When LaCuAl (Imm2) is calculated with DFT-r2SCAN, the average DOS within approximately ±0.4 eV of the Fermi level is 0.626 states/eV per atom, the direction-averaged ωp is 2.702 eV and the directionally averaged resistivity–mean free path product is 24.09 10⁻¹⁶ Ω m².

When AgCuAl4 (P3m1) is calculated with EAM (force field), the bulk modulus B is 95 GPa.

We ran rVV10 on HP1-SiS2 (uniaxial [010] strain of +2.4%) (remark: without LO-TO splitting) and found that its ω_max(Γ) is 567 cm^-1. Experiment gives unstrained SiS2 (bulk chain structure of edge-sharing tetrahedra, Ibam) a highest zone-centre phonon of 630 cm⁻¹ (Raman).

When MgY4Se7 (Cm) is calculated with PBEsol+U, the calculated energy band gap is 0.57 eV.

We ran HSE12s on BaGeN (R-3m) and found that its atomic volume is 25.5 A^3/atom.

We ran r2SCAN+rVV10 on Ag2CuAl (P4mm) and found that its atomic volume is 15.0 A^3/atom.

We ran mBJ on InGa3P4 (Pmm2) and found that its calculated energy band gap is 2.22 eV.

When Ta3NbCo2 (Fmm2) is calculated with LDA (VWN), the average DOS within approximately ±0.2 eV of the Fermi level is 0.865 states/eV per atom.

When Sn2TaSe4Te2 (C2/m) (under biaxial strain of -0.5% in the (001) plane) is calculated with rVV10, the maximum first-shell Se–neighbour separation r_max is 2.862 Å and the strain along the (001) plane normal is 0.531 %.

When MoN2 (P-6m2) (at p = 5 GPa) is calculated with DFT-r2SCAN, the lowest zone-centre optic mode frequency (negative when imaginary) is 583.2 cm^-1, the κl,avg (300 K) is 171.1 W/mK, the lattice thermal conductivity κ⊥ (normal to c) at 300 K is 158.0 W/mK, the lattice contribution to the c-axis thermal conductivity at 300 K is 197.4 W/mK and the κl,avg (300 K, no isotope scattering) is 240.2 W/mK.

We ran DFT-PBEsol on Pt2Au3 (R-3m) (under biaxial strain of -2% in the (0001) plane) and found that its lowest zone-centre optic mode frequency (negative when imaginary) is 26.78 cm^-1.

We ran DFT-PBEsol on IrAl5 (Pmmm) (+2.4% biaxial strain in the (010) plane, other dimensions held) and found that its lowest zone-centre optic mode frequency (negative when imaginary) is 99.62 cm^-1.

When zinc blende CdTe (uniaxial [110] strain of +4.5%) is calculated with SCAN+rVV10, the atomic volume is 34.8 A^3/atom. Experiment gives unstrained CdTe (F-43m) a volume of 34.01 Å³/atom (diffraction).

When Pb4SSeTe2 (R3m) is calculated with HLE17, the harmonic mean of the directional hole effective masses is 0.229 m₀.

We ran DFT-r2SCAN on Ag4Au2TaNbSe3S5 (Pm) and found that its electron effective mass m* is 0.42 m₀.

When CaPtPb2O6 (Cmmm) (uniaxial [100] strain of +3%) is calculated with DFT-HSE06 (remark: without LO-TO splitting), the ω_max(Γ) is 648 cm^-1.